r2SCAN+rVV10 predicts that Mn4ThN4 [I4/m, No. 87] has an average volume per atom of 11.7 Å3/atom.

PBE predicts that Cs2ZrTe3 [C2/m, No. 12] has an average volume per atom of 51.7 Å3/atom.

HSE06 gives TlHg2GaSe4 [I222, No. 23] a calculated Eg of 1.80 eV.

PBE predicts that ordered Rb0.5Na0.5FeO2 [P2_1, No. 4] has a density of 3.81 g/cm3, an energy relative to competing phases of 22 meV per atom and an atomisation energy per atom of 4.52 eV per atom.

r2SCAN+U gives Cs4Mn3Br12 [Im-3m, No. 229] a net magnetic moment μ of 0.68 μB per atom.

G0W0 from r2SCAN gives perovskite BaZrS3 [Pnma, No. 62] (start: r²SCAN) a lowest direct Eg^QP (G0W0 from r2SCAN) of 2.13 eV and a difference between the direct and fundamental band gaps (G0W0 from r2SCAN) of 0.00 eV. Experiment gives BaZrS3 (Pnma) a band gap of 1.81 eV (distorted perovskite, ceramic, 300 K, photoluminescence).

r2SCAN+U predicts that Sr2Mn(PO4)(P2O7) [P2_1/c, No. 14] has a ΔV/V0 on Li insertion of 6.5 %, an average lithium insertion voltage of 3.07 V, an average binding energy Eb of Li in the voids of the host lattice of 3.07 eV per atom, a lithium atoms accommodated per host formula unit of 1 and a ΔE vs. competing phases (Li-filled host) of 28 meV per atom.

r²SCAN predicts that AlBN2 [Pna2_1, No. 33] has a modulus of elasticity in shear of 192 GPa and an elastic modulus of 468 GPa.

r²SCAN gives scheelite-type PbWO4 [I41/a] a density of 8.36 g/cm3, an energy relative to competing phases of -66 meV per atom and an atomisation energy per atom of 5.78 eV per atom. Measurements on it find a density of 8.23 g/cm³ (tetragonal).

HSE06 gives Pb3CdO4Br2 [I-4m2, No. 119] a calculated minimum direct band gap of 1.53 eV.

r2SCAN+U gives Na2LiNi3O8 [Pm, No. 6] a density of 3.97 g/cm3 and an energy relative to competing phases of 81 meV per atom.

r2SCAN+U+rVV10 gives Rb2NiMnCl6 [P4/mmm] an energy by which FM order is favored over the best competing order of -91.1 meV per magnetic atom.

r2SCAN+D4 predicts that (P2I4)(NH3) [P1, No. 1] has a net magnetic moment μ of 0.00 μB per atom.

r²SCAN gives KPbVO4 [P-1] a net magnetic moment μ of 0.00 μB per atom.

r²SCAN predicts that MnFe2B [I-4, No. 82] has an enthalpy of formation of -0.16 eV per atom.

PBE gives AgMn4F12 [Im-3m, No. 229] a density of 3.74 g/cm3, an atomisation energy per atom of 4.16 eV per atom and a N(EF) of 0.16 per eV per atom.

r2SCAN+U gives La2NiMnO6 [I4/m, No. 87] a density of 6.98 g/cm3 and an energy relative to competing phases of -92 meV per atom.

r²SCAN predicts that Pd4Sn7Bi [P-43m, No. 215] has a density of 8.74 g/cm3, an energy relative to competing phases of 33 meV per atom, an atomisation energy per atom of 3.76 eV per atom and a N(EF) of 0.43 per eV per atom.

r²SCAN gives LuCo3Cu2 [P6/mmm] (remark: the magnetic order is undecided) a largest local moment of 1.70 μ_B, a saturation magnetisation μ_0M_s of 0.62 T, a magnitude of the spin polarization at the Fermi level of 52 % and an energy by which FM order is favored over the best competing order of 1 meV per magnetic atom.

r²SCAN gives Li2Mn5Ga3Al2 [P4/mmm, No. 123] a density of 5.33 g/cm3, an energy relative to competing phases of 55 meV per atom, an atomisation energy per atom of 3.14 eV per atom and a N(EF) of 0.30 per eV per atom.

r2SCAN+U gives CsVMoCl6 [P3m1] a density of 2.87 g/cm3 and an energy relative to competing phases of 12 meV per atom.

r2SCAN+rVV10 predicts that ordered Rb0.5K1.5PdC2 [Pm, No. 6] has a B0 of 38 GPa.

r²SCAN predicts that PtBeSi [F-43m, No. 216] has an enthalpy of formation of -0.51 eV per atom.

HSE06 predicts that AgAuCl4 [P2_1/c, No. 14] has a calculated Eg of 1.51 eV.

r²SCAN gives MoCr2Si6 [C222, No. 21] a modulus of elasticity in shear of 168 GPa and an elastic modulus of 399 GPa.

r2SCAN+rVV10 gives RbLuTeS [R3m, No. 160] an enthalpy of formation of -1.80 eV per atom.

r²SCAN predicts that GdRu2P2 [I4/mmm] has a density of 8.87 g/cm3, an energy relative to competing phases of -44 meV per atom, an atomisation energy per atom of 5.79 eV per atom and a N(EF) of 0.30 per eV per atom.

r²SCAN gives Cs4O(CO3) [Cmc2_1, No. 36] an average volume per atom of 26.1 Å3/atom.

r²SCAN predicts that B3AsO6 [C2, No. 5] has a B0 of 58 GPa.

r²SCAN predicts that MgAuAl [F-43m, No. 216] has a modulus of elasticity in shear of 29.1 GPa and an elastic modulus of 78 GPa.

PBE gives La7Pt9Bi2 [Cmmm, No. 65] a net magnetic moment μ of 0.00 μB per atom.

HSE06 predicts that CdSiP2 chalcopyrite has an average volume per atom of 21.2 Å3/atom.